According to PBEsol, Zr2Si4C5Ge (P3m1) has a density of states within about 0.4 eV of the Fermi level of 0.136 states/eV per atom.
At the LDA level, α-tin(II) oxide (No. 129) (+1.6% biaxial strain in the (001) plane) shows a calculated smallest direct gap of 1.820 eV. When unstrained SnO (P4/nmm) is measured, the smallest direct gap is 2.27 eV.
At the PBEsol level, trigonal ordered Cd0.5Hg0.5Te (No. 156) shows a volume of 34.6 Å³/atom.
At the PBE level, orthorhombic lanthanum(III) fluoride (LaF3) (No. 62) (-1% uniaxial strain along [100]) shows a volume of 14.7 Å³/atom. When unstrained LaF3 (P-3c1) is measured, the volume is 13.74 Å³/atom (diffraction).